First-principles data

cubic Ti4Sb3 [No. 220] | DFT (PBE) | incompressibility 104 GPa
fcc Pr [Fm-3m] | r2SCAN meta-GGA | atomic volume 36.6 Å³ per atom [expt.: volume = 34.37 Å³/atom (diffraction)]